{"compound": "Sc₆Zr₂WC₈", "space_group": "P3̄1m, No. 162", "method": "r2SCAN", "average volume per atom [Å^3/atom]": 13}
{"compound": "Y₂Th₄SnSe₁₂", "space_group": "P3̄1m, No. 162", "method": "r²SCAN+rVV10", "average volume per atom [Å^3/atom]": 32}
{"compound": "Sc₂Hf₂ZrSi₃", "space_group": "Cmcm, No. 63", "method": "r2SCAN", "average volume per atom [Å^3/atom]": 19}
{"compound": "MnIn14GeTe8Se16", "space_group": "Cm", "method": "r²SCAN+rVV10", "average volume per atom [Å^3/atom]": 33}
{"compound": "Cr₅B₄", "space_group": "Immm, No. 71", "method": "r2SCAN", "average volume per atom [Å^3/atom]": 9}
{"compound": "Ta2Pt2C", "space_group": "P-3m1", "method": "r2SCAN", "average volume per atom [Å^3/atom]": 15}
{"compound": "mercuric molybdate", "space_group": "C2/c, No. 15", "experimental value": "volume 13.58 Å³/atom (diffraction)", "method": "r²SCAN+U", "average volume per atom [Å^3/atom]": 14}
{"compound": "tellurium(IV) oxide", "space_group": "Pbcn, No. 60", "experimental value": "TeO2 (P41212): volume 14.66 Å³/atom (diffraction)", "method": "r²SCAN+rVV10", "average volume per atom [Å^3/atom]": 15}
{"compound": "Co₁₂Ni₉Te₄", "space_group": "P4mm, No. 99", "method": "r2SCAN", "average volume per atom [Å^3/atom]": 14}
{"compound": "spinel trinickel tetrasulfide", "experimental value": "volume 16.05 Å³/atom (diffraction)", "method": "r2SCAN", "average volume per atom [Å^3/atom]": 15}
{"compound": "PdTiRuO₆", "space_group": "Cmmm, No. 65", "method": "r2SCAN", "average volume per atom [Å^3/atom]": 11}
{"compound": "Cs₂Ba₂SrO₄", "space_group": "P3m1, No. 156", "method": "r²SCAN+rVV10", "average volume per atom [Å^3/atom]": 23}
{"compound": "K₂ZnZrSe₃S", "space_group": "Pm, No. 6", "method": "r²SCAN+rVV10", "average volume per atom [Å^3/atom]": 25}
{"compound": "PdTlPb", "space_group": "Fmmm, No. 69", "method": "r2SCAN", "average volume per atom [Å^3/atom]": 23}
{"compound": "V₅O₁₂", "space_group": "Pmmn, No. 59", "method": "r2SCAN", "average volume per atom [Å^3/atom]": 12}
{"compound": "TiAg₂Al₅", "space_group": "P4/mmm, No. 123", "method": "r2SCAN", "average volume per atom [Å^3/atom]": 16}
{"compound": "Ni₅Pt₃", "space_group": "Cmmm, No. 65", "method": "r2SCAN", "average volume per atom [Å^3/atom]": 13}
{"compound": "scheelite-type scandium orthovanadate", "space_group": "I4₁/a, No. 88", "experimental value": "ScVO4 (I41/amd): volume 11.79 Å³/atom (296 K, diffraction)", "method": "r2SCAN", "average volume per atom [Å^3/atom]": 10}
{"compound": "Pt₇Cu₂Zn₁₁", "space_group": "P4/mmm, No. 123", "method": "r2SCAN", "average volume per atom [Å^3/atom]": 14}
{"compound": "Ca3Ni20As6", "space_group": "Fm-3m", "method": "r2SCAN", "average volume per atom [Å^3/atom]": 13}
{"compound": "ordered Rb₀.₄Na₀.₆LuO₂", "space_group": "R3̄m, No. 166", "method": "r2SCAN", "average volume per atom [Å^3/atom]": 14}
{"compound": "LiVO₂(OH)₂", "space_group": "P2₁, No. 4", "method": "r²SCAN+D4", "average volume per atom [Å^3/atom]": 10}
{"compound": "LuTiNb₂₆V₂₆C₅₄", "space_group": "P3̄m1, No. 164", "method": "PBEsol", "average volume per atom [Å^3/atom]": 10}
{"compound": "Tl₇TcP₈O₁₆F₁₆", "space_group": "C2/m, No. 12", "method": "r²SCAN+rVV10", "average volume per atom [Å^3/atom]": 16}
{"compound": "titanium(II) oxide", "space_group": "Pmmn, No. 59", "experimental value": "TiO (Fm-3m): volume 9.89 Å³/atom (diffraction)", "method": "r2SCAN", "average volume per atom [Å^3/atom]": 11}
{"compound": "Pa₃ZrN₄", "space_group": "Cmmm, No. 65", "method": "r2SCAN", "average volume per atom [Å^3/atom]": 14}
{"compound": "Na2MgAl10O16F2", "space_group": "P3m1", "method": "r2SCAN", "average volume per atom [Å^3/atom]": 11}
{"compound": "ordered NiGa₀.₅Al₀.₅", "space_group": "P4/mmm, No. 123", "method": "PBEsol", "average volume per atom [Å^3/atom]": 12}
{"compound": "Ba₃Sc₂O₅F₂", "space_group": "I4/mmm, No. 139", "method": "r2SCAN", "average volume per atom [Å^3/atom]": 16}
{"compound": "NaMgHf₃Zr", "space_group": "P3̄m1, No. 164", "method": "r2SCAN", "average volume per atom [Å^3/atom]": 24}
{"compound": "AlVO3", "space_group": "R-3", "method": "r2SCAN", "average volume per atom [Å^3/atom]": 9}
{"compound": "Nb6In3C4", "space_group": "P63/mmc", "method": "r2SCAN", "average volume per atom [Å^3/atom]": 15}